{"formula": "defect chalcopyrite zinc gallium telluride", "xc": "a fit to the RPA's screening (on r2SCAN's bands)", "inverse range of the screening [Å⁻¹]": 1.16}
{"formula": "Cu2HgSnTeSe3", "sg": "Cm, monoclinic", "xc": "r2SCAN+rVV10", "energy of formation [eV/atom]": -0.27}
{"formula": "SmY15O24", "sg": "C2, monoclinic", "xc": "DD-r2SCANH", "remark": "4f levels left out", "excess of the least direct gap over the band gap by DD-r2SCANH [eV]": 0.04}
{"formula": "Sr2BeO3", "sg": "Cmce", "xc": "r2SCAN", "volume [Å³/atom]": 13.3}
{"formula": "CoCu47Sn16", "sg": "Cm, monoclinic", "xc": "PBEsol", "net moment [μB/atom]": 0.00}
{"formula": "Hf5N2", "sg": "C2/c", "case": "(22-1) surface", "xc": "r2SCAN+rVV10", "surface energy [J/m2]": 2.31}
{"formula": "CoP3", "sg": "Im-3", "case": "interstitial H", "xc": "r2SCAN", "binding energy of one added H atom [eV]": -1.00, "volume that one added H atom takes up [Å³]": 3.6, "change of the cell's net moment with one H atom added [μB]": 0.99}
{"formula": "YHf3N", "sg": "Pm-3m, cubic", "xc": "r2SCAN", "energy of formation [eV/atom]": -0.56}
{"formula": "V2InN", "sg": "P63/mmc, hexagonal", "xc": "PBEsol", "energy of formation [eV/atom]": -0.73}
{"formula": "BaYAgSe3", "sg": "Cmcm, orthorhombic", "xc": "r2SCAN+rVV10", "bulk modulus [GPa]": 51}
{"formula": "Ag2HgGeTeSe3", "sg": "Cm, monoclinic", "case": "interstitial H atom", "xc": "a hydrogen-like model (on r2SCAN+rVV10's band mass)", "remark": "a hydrogen-like estimate", "defect's deepest level, from the nearer band edge [eV]": 0.01, "defect's donor level, below the conduction-band bottom [eV]": 0.01}
{"formula": "Co4Ta2O9", "sg": "P-3c1, trigonal", "xc": "r2SCAN", "density [g/cm³]": 7.60, "energy above competing phases [meV/atom]": 56, "cohesive energy [eV/atom]": 6.06}
{"formula": "CaTi63", "sg": "Fmm2", "xc": "r2SCAN", "energy of formation [eV/atom]": 0.05}
{"formula": "MgAl2Se4", "sg": "I-4, tetragonal", "xc": "r2SCAN+rVV10", "net moment [μB/atom]": 0.00}
{"formula": "Ni5SiB", "sg": "P4/nbm, tetragonal", "case": "(201)-oriented surface, spin polarization neglected", "xc": "r2SCAN", "surface energy [J/m2]": 2.34}
{"formula": "SrTm2O4", "sg": "Pnma, orthorhombic", "xc": "r2SCAN", "volume [Å³/atom]": 14.0, "observed": "volume 14.26 Å³/atom (diffraction)"}